First-principles data

When a sheet of SiGe3H (outermost H replaced by Cl) is calculated with PBEsol, the EA is 5.60 eV.
We ran r²SCAN+D3(BJ) on a sheet of tetragonal LiOH (anhydrous lithium hydroxide) in No. 129 (number of layers: 1) and found that its EA is 0.72 eV.
We ran MS2 on the B2 muriate of potash(110) surface (16.3 Å slab) and found that its EA is 0.95 eV. Experimentally, KCl (Fm-3m) has an electron affinity of 0.4 eV.
When the wurtzite gallium monoarsenide(11-20) surface (6.0 Å slab) is calculated with PBEsol, the EA is 4.53 eV. Experiment gives GaAs (F-43m) an electron affinity of 4.07 eV (300 K).
When a neutral sulfur vacancy (V(S)) (site 2 of 2) in a sheet of Al4TeSeS2 (32-site supercell) is calculated with LAK (remark: doubtful), the EA is 4.14 eV.
When a sheet of Mo2S3Te is calculated with LDA, the EA is 4.06 eV.
We ran PBEsol on the orthorhombic Zn3SO2(110) surface in No. 36 (15.3 Å slab) and found that its EA is 4.78 eV.
When C substituting for N in a sheet of BN (1 in 16) is calculated with PBE0+D4, the EA is 3.90 eV.
We ran HSE06@PBE on the pyrite-type zinc diselenide(110) surface (4.4 Å slab) and found that its EA is 3.91 eV.
When selenium on the sulfur site (Se(S)) (site 2 of 5) in a sheet of Zr3Hf2S10 (1 of 20 replaced) is calculated with PBE0, the EA is 4.68 eV.
We ran PBEsol on the (11-20) surface of InGaNAs in P3m1 (7.5 Å film) and found that its EA is 4.52 eV.
When a sheet of hexagonal In2SeS in No. 186 (2L) is calculated with HSE06@PBE (remark: doubtful), the EA is 4.59 eV.
When a (11-20) film of MgSiAs2 (magnesium silicon arsenide) (~10 Å thick, indexed on the ordered crystal's axes, outermost As replaced by Bi) is calculated with PBEsol, the EA is 4.20 eV.
When a sheet of monoclinic WSeS (tungsten sulfide selenide) in No. 12 (number of layers: 1) is calculated with PBE, the EA is 3.64 eV.
We ran r²SCAN+D3(BJ)-ATM on a sheet of orthorhombic MoWSe4 in No. 59 (5L) and found that its EA is 3.98 eV.
We ran vdW-DF2 on the ZB indium monophosphide(110) surface (4.2 Å slab) and found that its EA is 3.73 eV. Measurements on the (110) surface of InP (F-43m) find an electron affinity of 4.4 eV ((110) face, derived from the photoelectric threshold).
We ran PBE+D3(BJ) on a sheet of rhombohedral Ti2N2ClBr in No. 160 (number of layers: 1) (remark: doubtful) and found that its EA is 5.16 eV.
We ran PBE+D3(BJ) on the (11-20) surface of CuAgBr2 in R3m (6.1 Å film) and found that its EA is 4.02 eV.
We ran PBE on the (11-20) surface of 2H-ScCuO2 in P63/mmc (4.9 Å film) and found that its EA is 2.18 eV.
When a sheet of orthorhombic WCu2P2Cl2 in No. 42 (number of layers: 1) is calculated with PBE0 (remark: doubtful), the EA is 3.07 eV.
We ran PBE+D3(BJ) on a sheet of trigonal MoSeS (molybdenum sulfoselenide) in No. 164 (number of layers: 1) (remark: doubtful) and found that its EA is 3.56 eV.
When the zinc blende gallium monophosphide(110) surface (5.8 Å slab) is calculated with PBEsol+D3(BJ), the EA is 4.96 eV. In experiments on it, the electron affinity is 3.74 eV ((110) face, photoemission ionisation energy less the band gap).
When the orthorhombic Hg4CdS5(100) surface in No. 44 (4.2 Å slab) is calculated with HSE06, the EA is 3.94 eV.
When the ferroelectric sodium nitrite(100) surface (8.9 Å slab) is calculated with LAK, the EA is 3.05 eV.